Calculated properties

| formula | space group | system | functional | remark | result | observed |
|---|---|---|---|---|---|---|
| cubic germanium monotelluride | - | - | DFT (LDA) | - | isotropic Poisson ratio (VRH) 0.177; longitudinal acoustic velocity (polycrystalline average) 4.352 km s⁻¹; transverse wave speed c_T in a polycrystalline solid 2.725 km s⁻¹; Debye temperature from elastic wave velocities 304.8 K | GeTe (R3m): Poisson's ratio 0.27 (resonant ultrasound spectroscopy at room temperature), longitudinal speed of sound 2.98 km/s (polycrystal, 300 K, resonant ultrasound), transverse speed of sound 1.8 km/s (polycrystal, resonant ultrasound spectroscopy); GeTe (trigonal, distorted NaCl, R3m): Debye temperature 205 K (calorimetric, three-dimensional Debye fit, 50 K to room temperature) |
| Ba2ScNbSe6 | Fm-3m | - | DFT (r2SCAN) | - | calculated band gap 0.00 eV | - |
| WCr3O12 | Pm | - | rVV10 | - | effective mass of electrons 1.82 mₑ | - |
| AlB2N2P | Cm | - | DFT-PBEsol | - | m_h* (harmonic average over directions) 0.493 mₑ | - |
| tetragonal SnSiGe2 | P-4m2 | - | RPBE | - | cell volume per atom 26.4 Å³ per atom | - |
| rhombohedral BaMn4O8 | R-3m | - | DFT-PBEsol | - | density of states within about 0.4 eV of the Fermi energy 0.406 states/eV per atom; spin polarisation of the electronic states near the Fermi level -99.45 %; maximum local spin moment 2.381 Bohr magnetons | - |
| monoclinic Bi4AsO4Br | C2/m | - | SevenNet-l3i5 (machine-learned potential) | - | cell volume per atom 20.3 Å³ per atom | - |
| CrFe2 | Fmmm | +1% biaxial strain in the (001) plane | SevenNet-l3i5 (machine-learned potential) | doubtful: it relaxed to a cell whose proportions differ from the given one's by over 8% | energy relative to the unstrained structure 2.602 meV atom⁻¹; mean in-plane stress (negative in compression) 3.638 GPa | - |
| orthorhombic W3MoSe8 | Pmm2 | ε_[100] = -0.8%, uniaxial | GFN1-xTB (tight binding) | - | effective mass of electrons 0.65 mₑ | - |
| monoclinic Ge5Si9 | C2 | (001) in-plane biaxial strain of +1.6% | GFN1-xTB (tight binding) | - | energy relative to the unstrained structure 4.969 meV atom⁻¹; mean in-plane stress (negative in compression) 2.137 GPa | - |
| tetragonal PtCoB2 | I-4m2 | (001) in-plane biaxial strain of +1.5% | CHGNet 0.3.0 (machine-learned potential) | - | cell volume per atom 9.5 Å³ per atom | - |
| monoclinic Zr2TiSnS8 | C2/m | (100) in-plane biaxial strain of +2.4% | PET-MAD-S 1.6 (machine-learned potential) | - | energy relative to the unstrained structure 5.735 meV atom⁻¹; mean in-plane stress (negative in compression) 1.609 GPa | - |